Simulation summary

PBE+D3(BJ) predicts that PtSTe (No. 156) has a volume of 20.0 Å³ per atom.
r2SCAN gives Al (Fm-3m) a volume of 16.0 Å³ per atom. In experiments on it, the volume is 16.60 Å³/atom (diffraction).